Computed values

compound & space group & observed & theory & result \\
\hline
Li₂TiWO₆ (lithium titanium tungsten oxide) & R3, #146 & - & HSE & calculated least direct gap 5.24 eV; calculated band gap with spin-orbit coupling 5.10 eV \\
Ba₂BiNbO₆ (barium bismuth niobium oxide) & R3̄, #148 & Ba2BiNbO6 (double perovskite, R-3): smallest direct gap = 3.24 eV (film, UV-vis transmission and reflection) & HSE & calculated least direct gap 3.19 eV; density 7.14 g/cm³; energy above competing phases 38 meV/atom \\